compound, space group, functional, empirical Vickers hardness estimate [GPa], polycrystalline longitudinal sound velocity [km/s], transverse sound velocity v_t of the polycrystalline aggregate [km/s], elastic Debye temperature θ_D [K], experiment
diamond cubic Si, Fd-3m, PET-MAD-S 1.6 (machine-learned potential), 8.457, 8.355, 4.923, 596.6, "Vickers hardness = 12 GPa, longitudinal speed of sound = 8433 m/s, or 8.433 km/s (diamond structure), transverse speed of sound = 5.344 km/s (cubic, 0 K), Debye temperature = 645 K (diamond, 300 K)"
InSb, -, LDA, 3.435, 3.632, 1.977, 203.2, "Knoop hardness = 220 kgf/mm² (25 g load, orientation-dependent), longitudinal speed of sound = 3.7 km/s, transverse speed of sound = 1.91 km/s (293 K), Debye temperature = 200 K (zincblende, 0 K)"